First-principles data

Compound, Space group, Case, experiment, Method, Remark, Calculated E_g [eV]
Sc2MoO6, P42/mnm, -, -, HISS, -, 3.7
NaCd4As3, R-3m, "(11-20) surface, 4.4 Å film", -, DFT (PBEsol), -, 0.6
Nb3CN2, P21, -, -, hybrid DFT (HSE06), -, 0.0
ordered PbSe0.5Te0.5(110), P2/m, t_film = 3.8 Å, "bulk PbSe0.5Te0.5 (alloy, Fm-3m): band gap 0.3 eV (300 K, optical gap)", HSE12, -, 1.2
Rh4CoGa5, P4/mmm, "(110) surface, 4.2 Å film", -, hybrid DFT (HSE06), -, 0.0
Sc3Zn4Si2(10-10), P-62m, t_film = 5.6 Å, -, hybrid DFT (HSE06), -, 0.0
CdZn2S3, R3m, -, -, HISS, -, 3.1
Hg2Zn3Se4Te, Imm2, "(010) surface, 4.2 Å film", -, hybrid DFT (HSE06), -, 1.8
Li2NiCu9, P-3m1, -, -, hybrid DFT (HSE06), -, 0.0
SrIr2SnSb(100), P4/nmm, t_film = 6.6 Å, -, hybrid DFT (HSE06), -, 0.0
Hf3ZrS8, R-3m, -, -, TPSSh, "doubtful: the step to a band edge, which was taken from another method's bands, may not hold here", 1.6
Sn3GeTe4, Amm2, -, -, hybrid DFT (HSE06), -, 0.0
Pd8InAl2, C2/m, "(100) surface, 19.3 Å film", -, HSE12, -, 0.0
Hf3Zr3CoIn2, P-62m, -, -, rSCAN, -, 0.0
Ta2Se, P4/nmm, -, "band gap 0 eV (a metal, no gap)", HSE06+D3(BJ), -, 0.0
Cs2PdAuO4(010), Amm2, t_film = 7.8 Å, -, DFT (r2SCAN), -, 0.0
Ru2AgCu3(010), Amm2, t_film = 5.0 Å, -, hybrid DFT (HSE06), -, 0.0
Ti3MoGa2(110), P4/mmm, t_film = 4.5 Å, -, hybrid DFT (HSE06), -, 0.0
alpha-lithium magnesium nitride(110), F-43m, t_film = 7.0 Å, "bulk LiMgN (alloy, Fm-3m): band gap 3.2 eV (photoacoustic spectroscopy)", GW (G₀W₀@r2SCAN), -, 2.9
Mn5Fe2Ni3, Cmmm, "(110) surface, 9.3 Å film", -, DFT (PBEsol), doubtful, 0.0
MgLaRhSi2(100), I-4m2, t_film = 10.3 Å, -, hybrid DFT (HSE06), -, 0.0
Y2Ge3(001), Immm, t_film = 12.5 Å, -, optB88-vdW, -, 0.0
AgCo2NiF8, -, "(010) surface slab, slab thickness of about 10 Å, indexed in the ordered cell, F atoms nearest the surface replaced with Br", -, hybrid DFT (HSE06), -, 0.0
Ba2SrAlO, P4/mmm, -, -, AM05, -, 0.0